DFT results

| Crystal | Symmetry | System | observed | Method | Remark | Result |
|---|---|---|---|---|---|---|
| AuCu₂Sn₃ | No. 2 | - | - | r2SCAN | - | density of electronic states g(E) within roughly 0.4 eV on either side of the Fermi level 0.331 states/eV per atom |
| Ga2Al4PAs5 | P3m1 | neutral As vacancy (site 2 of 5), 36-atom cell | - | PBEsol | doubtful | cell spin magnetic moment 0.252 Bohr magnetons; maximum atom-resolved spin moment 0.027 Bohr magnetons |
| CrCl3 | C2/m | sheet, 1 layer | CrCl3 (C2/m): band gap = 2.68 eV (film, 1 layer, 4.3 K, scanning tunnelling spectroscopy) | HSE03 | - | computed Eg 3.74 eV |
| monoclinic HfO₂ | No. 14 | (010) surface, 7.8 Å thick film | HfO2 (phase not stated): electron affinity = 2.5 eV | PBE | - | electron affinity 1.92 eV |
| Ni₂Pd₂PtRuSi₃ | No. 38 | - | - | MACE-MPA-0 (machine-learned potential) | - | S-wave velocity of the polycrystalline material 2.579 km/s; θD from the mean sound velocity 364.9 K |
| galena (PbS) | - | (001) surface, 8.9 Å thick film | - | PBE | doubtful: it includes the strain energy of another functional's geometry | surface formation energy 0.23 J/m^2 |
| Ag | No. 225 | - | - | LDA | doubtful: the k-mesh, or the interpolation on it, may be too coarse | density of electronic states g(E) within roughly 0.4 eV on either side of the Fermi level 0.317 states/eV per atom |
| Ba₂FeO₆Ta | No. 123 | - | - | SevenNet-0 (machine-learned potential) | not the ground state | average volume per atom 13.9 Å³/atom |
| PbCdSe2 | Pmn21 | (100) surface, 6.1 Å film | - | HSE06@PBE | - | E_vac − E_VBM 5.31 eV |
| ClNa₃O | No. 221 | neutral interstitial O (Oᵢ), cell size N_atoms = 40 | - | PBEsol | doubtful | computed largest Eg near the Fermi energy 1.068 eV |
| GaP | - | (110) surface slab, ~10 Å thick, outermost P replaced by Sb | - | PBE+D3(BJ) | doubtful | density of electronic states g(E) within roughly 0.2 eV on either side of the Fermi level 0.070 states/eV per atom |
| BaB6 | R-3m | neutral B vacancy, under +3% of biaxial strain in the (111) plane, 28-atom cell | - | B3LYP | doubtful | cell spin magnetic moment 0.500 Bohr magnetons; maximum atom-resolved spin moment 0.183 Bohr magnetons |
| Pb₂SSe | No. 166 | (112̄0) surface, 4.3 Å thick film | - | optB88-vdW | doubtful: it includes the strain energy of another functional's geometry | surface formation energy 0.34 J/m^2 |
| Cu₃Se₂ | No. 113 | (100) surface, 12.5 Å thick film | - | PBEsol | - | average nearest-neighbour interatomic distance 2.352 Å; distance between the top and bottom atomic planes of the slab 12.25 Å; minimum nearest-neighbour distance 2.293 Å |
| theta-Al₂O₃ | - | (001) surface, 5.5 Å thick film | - | BLYP | - | E_vac − E_VBM 6.39 eV |
| O₂Sn | No. 154 | (0001) surface, 6.4 Å thick film | - | PBE | - | average nearest-neighbour interatomic distance 2.000 Å; distance between the top and bottom atomic planes of the slab 2.993 Å; minimum nearest-neighbour distance 1.948 Å |
| Pt3Hg | Pm-3m | (111) surface, 4.6 Å film | - | PBEsol | - | WF 5.28 eV |
| InS | - | Sb substituting for S in a sheet, 25% Sb | - | PBE | - | computed energy of the lowest unoccupied state relative to the highest occupied state 0.000 eV |
| HfTiN2 | P4/mmm | Sc substituting for Ti, 1 in 8 | - | PBEsol | - | a 3.102 Å; unit-cell parameter c 4.377 Å; average nearest-neighbor distance at the 6-coordinate dopant site 2.221 Å; change in average atomic volume 0.818 % |
| Al₄As₂GaP₃ | No. 44 | (100) surface, 4.0 Å thick film | - | HSE06@PBE | - | E_vac − E_VBM 6.25 eV |
| SnSiGe2 | Cm | - | - | PBEsol | - | formation enthalpy 0.05 eV per atom |
| V12FeCoNi2 | Fm-3 | - | - | revPBE | - | density of electronic states g(E) within roughly 0.4 eV on either side of the Fermi level 1.078 states/eV per atom; ΔH_mix relative to V₆CoNi (Pm3̄) and V₆FeNi (Pm3̄) -2.524 meV/atom |
| CaF₄Mg | No. 65 | Li on the Mg site (Li_Mg), 1 out of 4 | - | PBE | - | substitution energy 5.20 eV |
| inverse spinel Ga₂MgO₄ | No. 74 | neutral Mg vacancy (V_Mg), cell size N_atoms = 28 | - | PBEsol | - | cell spin magnetic moment 2 Bohr magnetons; maximum atom-resolved spin moment 0.307 Bohr magnetons |
| rock-salt BiSc | - | - | - | PBE | - | density of electronic states g(E) within roughly 0.2 eV on either side of the Fermi level 0.195 states/eV per atom; avg. Fermi velocity vF 6.400 10⁵ m/s |
| TiVSi2 | Immm | (100) surface, 6.8 Å film | - | PBEsol | - | surface formation energy 2.04 J/m^2 |
| HgS₄Zn₃ | No. 8 | (010) surface, 3.9 Å thick film | - | LAK | - | E_vac − E_VBM 6.44 eV |
| TiTa3Al2C2 | P3m1 | Ge substituting for C (next to 6 Ta), 1 in 8 | - | r²SCAN+rVV10 | - | density of electronic states g(E) within roughly 0.4 eV on either side of the Fermi level 0.355 states/eV per atom |
| O₃ScY | No. 11 | (010) surface, 5.6 Å thick film | O3ScY (amorphous): band gap = 6.0 eV (film) | HSE06 | - | computed Eg 4.17 eV |
| CCaN₂ | No. 166 | (112̄0) surface, 9.3 Å thick film | - | HSE06@PBE | - | computed Eg 3.83 eV |
| LaYCl6 | P-6 | - | - | PBEsol | - | average volume per atom 24.4 Å³/atom |
| WC-type AsTa | - | neutral N at an interstitial site (Nᵢ), arsenic-rich, 36 atoms/cell | - | PET-OMAD-S (machine-learned potential) | - | formation energy E_f 0.01 eV |